[DFT-LDA] trigonal Al3In3Sb5As (space group P3m1): calculated bandgap = 0.00 eV
[DFT (PBEsol)] tetragonal Al2AsSb (space group P-4m2), under biaxial strain of -2.4% in the (001) plane: calculated bandgap = 0.62 eV
[HSE06 hybrid DFT] YScO2S (space group P4mm): calculated bandgap = 4.41 eV
[r2SCAN+D3(BJ)-ATM] W2Ti2GeSi7 (space group P4mm): calculated bandgap = 0.00 eV
[DFT (PBEsol)] orthorhombic Ga2Co3Ge (space group Cmmm), shear strain of +2.4% between the [100] and [001] directions: calculated bandgap = 0.00 eV
[HSE06 hybrid DFT] rhombohedral Li2NaSb (space group R3m): calculated bandgap = 1.10 eV
[DFT-LDA] Pd3B2 (space group R-3c): calculated bandgap = 0.00 eV
[HSE06 hybrid DFT] orthorhombic Al2ScB2N5 (space group Imm2), constrained to the GaAl2B2N5 lattice: calculated bandgap = 2.99 eV
[DFT (PBEsol)] SnGe7Si4 (space group P1), -0.8% biaxial strain in the (001) plane: calculated bandgap = 0.27 eV
[LMBJ] orthorhombic SnSrSSe (space group Pmm2): calculated bandgap = 0.66 eV
[HSE06 hybrid DFT] InB4As2P3 (space group R3m): calculated bandgap = 0.00 eV
[RS-DDH] trigonal In4SrBaO8 (space group P-31m): calculated bandgap = 3.56 eV
[r2SCAN+rVV10] Au5AgZn (space group P4/mmm): calculated bandgap = 0.00 eV
[HSE06 hybrid DFT] trigonal Cd3MgS4 (space group P3m1): calculated bandgap = 2.54 eV
[HSE06 hybrid DFT] scheelite LuNbO4 (space group I41/a): calculated bandgap = 5.50 eV
[HSE06+D3(BJ)] tetradymite-type Bi2Se2Te, under biaxial strain of +0.75% in the (0001) plane: calculated bandgap = 1.01 eV; vs experiment: unstrained Bi2Se2Te (alloy, R-3m): band gap 0.25 eV (ARPES at 10-80 K)